{"compound": "Rb3CePu3S8", "space_group": "#166", "method": "r2SCAN+rVV10", "plasma frequency [eV]": 0.24, "rms Fermi velocity [×10⁵ m/s]": 0.22, "resistivity times mean free path [×10⁻¹⁶ Ω m²]": 266, "lowest plasma frequency [eV]": 0.05, "highest plasma frequency [eV]": 0.29, "resistivity times mean free path along best axis [×10⁻¹⁶ Ω m²]": 184}
{"compound": "Ba2P6O17", "space_group": "P21", "method": "r2SCAN", "electron mass (along b) [m_e]": 0.52, "electron mass (at 13° from a) [m_e]": 0.53, "electron mass (at 13° from the normal to the ab plane) [m_e]": 0.54}
{"compound": "SrRhC2", "space_group": "#38", "method": "r2SCAN", "elastic constant (C11) [GPa]": 134, "elastic constant (C12) [GPa]": 36.1, "elastic constant (C13) [GPa]": 55.7, "elastic constant (C22) [GPa]": 308, "elastic constant (C23) [GPa]": 125, "elastic constant (C33) [GPa]": 232}
{"compound": "GeO2", "space_group": "#1", "method": "r2SCAN", "volume [Å³ per atom]": 16.5, "measured": "GeO2 (P42/mnm): volume 9.22 Å³/atom (diffraction)"}
{"compound": "C15H10Cl3NO2", "space_group": "#2", "method": "r2SCAN+rVV10 shifted to the HSE06 gap", "refractive index at long wavelengths": 1.84, "electronic permittivity": 3.39, "refractive index at 589 nm": 1.91, "birefringence at long wavelengths": 0.304, "birefringence at 589 nm": 0.366, "Abbe number": 16}
{"compound": "KGaBr4", "space_group": "#161", "method": "r2SCAN+rVV10", "volume [Å³ per atom]": 33.1}
{"compound": "UPt", "space_group": "#63", "method": "r2SCAN", "bulk modulus [GPa]": 116}
{"compound": "TmCuPb", "space_group": "#186", "method": "HSE06", "remark": "4f levels left out", "calculated band gap [eV]": 0.00}
{"compound": "GdHTe", "space_group": "#187", "method": "r2SCAN", "net magnetic moment [μB per atom]": 0.00}
{"compound": "CaLaTi2O6", "space_group": "#7", "method": "r2SCAN+U", "nearest neighbours (Ti–O) [Å]": 1.95, "nearest neighbours (Ca–O) [Å]": 2.37, "nearest neighbours (La–O) [Å]": 2.40}
{"compound": "CsRb2F3", "space_group": "Immm", "method": "r2SCAN", "hole mass (along b) [m_e]": 0.65}
{"compound": "Y2ZnIn2", "space_group": "Amm2", "method": "r2SCAN", "nearest neighbours (Zn–In) [Å]": 2.71, "nearest neighbours (Y–Zn) [Å]": 3.13, "nearest neighbours (Y–In) [Å]": 3.17}